DFT results

Crystal & Space group & Method & Remark & Result & lab value \\
\hline
Bi$_{4}$SSe$_{5}$ & #12 & r2SCAN and r2SCAN+rVV10 & has imaginary modes & optical dielectric constant 17.5; refraction index 4.18; birefringence δ 0.948; reflectivity below the band gap 0.377; electronic polarizability 60.0 Å³ per formula unit; highest polar LO phonon frequency 215 1/cm & - \\
Fe$_{3}$MnO$_{5}$ & #63 & HSE06 hybrid DFT & - & optical dielectric constant 6.08; refraction index 2.47; birefringence δ 0.186; reflectivity below the band gap 0.179; electronic polarizability 13.8 Å³ per formula unit & - \\
magnesium scandium sulfide (MgSc$_{2}$S$_{4}$) & #227 & r2SCAN meta-GGA & - & optical dielectric constant 5.74; ionic dielectric constant 8.11; refraction index 2.40; birefringence δ 0.000; reflectivity below the band gap 0.169; electronic polarizability 22.2 Å³ per formula unit & - \\
Ba$_{2}$BiNdO$_{6}$ & #12 & r2SCAN meta-GGA & - & optical dielectric constant 4.47; ionic dielectric constant 19.0; refraction index 2.11; birefringence δ 0.024; reflectivity below the band gap 0.128; electronic polarizability 21.4 Å³ per formula unit & - \\
BaZr(BO3)2 & R-3 & HSE06 hybrid DFT & - & optical dielectric constant 3.13; refraction index 1.77; birefringence δ 0.135; reflectivity below the band gap 0.077; electronic polarizability 13.0 Å³ per formula unit & - \\
NaFe(SO$_{4}$)F·2H$_{2}$O & #11 & r2SCAN+U and HSE06 & - & optical dielectric constant 2.32; ionic dielectric constant 5.23; refraction index 1.52; birefringence δ 0.039; reflectivity below the band gap 0.043; electronic polarizability 10.2 Å³ per formula unit & - \\
nickel cobalt cyclotetraphosphate (NiCoP$_{4}$O$_{12}$) & #15 & r2SCAN+U and HSE06 & - & optical dielectric constant 2.69; ionic dielectric constant 2.94; refraction index 1.64; birefringence δ 0.021; reflectivity below the band gap 0.059; electronic polarizability 18.2 Å³ per formula unit & - \\
MgO$_{5}$Sn$_{2}$ & #63 & HSE06 hybrid DFT & - & optical dielectric constant 3.37; refraction index 1.84; birefringence δ 0.036; reflectivity below the band gap 0.087; electronic polarizability 11.0 Å³ per formula unit & - \\
BaP & #189 & r2SCAN and r2SCAN+rVV10 & - & optical dielectric constant 7.14; ionic dielectric constant 6.62; refraction index 2.67; birefringence δ 0.376; reflectivity below the band gap 0.207; electronic polarizability 10.6 Å³ per formula unit & - \\
Ca2TiO4 & I4/mmm & HSE06 hybrid DFT & - & optical dielectric constant 4.25; refraction index 2.06; birefringence δ 0.006; reflectivity below the band gap 0.120; electronic polarizability 10.7 Å³ per formula unit & - \\
pyrite-type ZnSe2 & Pa-3 & r2SCAN meta-GGA & - & optical dielectric constant 10.2; ionic dielectric constant 10.7; refraction index 3.20; birefringence δ 0.000; reflectivity below the band gap 0.274; electronic polarizability 11.3 Å³ per formula unit & - \\
B$_{2}$Mg$_{3}$O$_{8}$Pt & #12 & r2SCAN meta-GGA & - & optical dielectric constant 3.87; ionic dielectric constant 4.15; refraction index 1.97; birefringence δ 0.249; reflectivity below the band gap 0.106; electronic polarizability 16.0 Å³ per formula unit & - \\
HfZrS6 & Pm & r2SCAN and r2SCAN+rVV10 & - & optical dielectric constant 6.89; ionic dielectric constant 3.19; refraction index 2.62; birefringence δ 0.536; reflectivity below the band gap 0.201; electronic polarizability 26.2 Å³ per formula unit & - \\
Mg$_{2}$Mn$_{2}$O$_{9}$Ta$_{2}$ & #165 & HSE06 hybrid DFT & - & optical dielectric constant 3.93; refraction index 1.98; birefringence δ 0.011; reflectivity below the band gap 0.109; electronic polarizability 20.0 Å³ per formula unit & - \\
Ba2ThS6 & P42/nmc & r2SCAN and r2SCAN+rVV10 & - & optical dielectric constant 5.40; ionic dielectric constant 7.57; refraction index 2.32; birefringence δ 0.127; reflectivity below the band gap 0.159; electronic polarizability 34.4 Å³ per formula unit & - \\
Co$_{2}$MgO$_{8}$V$_{2}$ & #12 & HSE06 hybrid DFT & - & optical dielectric constant 4.17; refraction index 2.04; birefringence δ 0.137; reflectivity below the band gap 0.117; electronic polarizability 17.5 Å³ per formula unit & - \\
AlIrLaO$_{6}$ & #163 & r2SCAN and HSE06 & - & optical dielectric constant 5.22; ionic dielectric constant 14.9; refraction index 2.28; birefringence δ 0.153; reflectivity below the band gap 0.153; electronic polarizability 16.1 Å³ per formula unit & - \\
yttrium oxyorthogermanate (Y$_{2}$GeO$_{5}$) & #62 & r2SCAN meta-GGA & - & optical dielectric constant 3.71; ionic dielectric constant 9.07; refraction index 1.93; birefringence δ 0.033; reflectivity below the band gap 0.100; electronic polarizability 11.8 Å³ per formula unit & Y2GeO5 (phase not stated): refractive index 1.848 \\
nickel selenite (NiSeO$_{3}$) & #62 & HSE06 hybrid DFT & - & optical dielectric constant 4.24; refraction index 2.06; birefringence δ 0.147; reflectivity below the band gap 0.120; electronic polarizability 6.84 Å³ per formula unit & - \\
magnesium molybdate (MgMoO$_{4}$) & #15 & HSE06 hybrid DFT & - & optical dielectric constant 3.68; refraction index 1.92; birefringence δ 0.164; reflectivity below the band gap 0.099; electronic polarizability 7.86 Å³ per formula unit & MgMoO4 (C2/m): refractive index 1.82 (powder, at 589 nm, least principal value, grain immersion in white light) \\
AsO$_{10}$V$_{3}$ & #115 & r2SCAN and r2SCAN+rVV10 & has imaginary modes & optical dielectric constant 4.92; refraction index 2.22; birefringence δ 0.572; reflectivity below the band gap 0.143; electronic polarizability 23.3 Å³ per formula unit; highest polar LO phonon frequency 1062 1/cm & - \\
Ag$_{2}$O$_{12}$Te$_{3}$Ti & #12 & HSE06 hybrid DFT & - & optical dielectric constant 3.80; refraction index 1.95; birefringence δ 0.114; reflectivity below the band gap 0.103; electronic polarizability 30.0 Å³ per formula unit & - \\
As$_{4}$Ba$_{3}$ & #43 & r2SCAN and r2SCAN+rVV10 & - & optical dielectric constant 9.21; ionic dielectric constant 7.03; refraction index 3.04; birefringence δ 0.441; reflectivity below the band gap 0.254; electronic polarizability 40.0 Å³ per formula unit & - \\
germanium monoxide (GeO) & #31 & HSE06 hybrid DFT & - & optical dielectric constant 5.94; refraction index 2.44; birefringence δ 0.276; reflectivity below the band gap 0.175; electronic polarizability 4.55 Å³ per formula unit & GeO (amorphous): refractive index 1.78 \\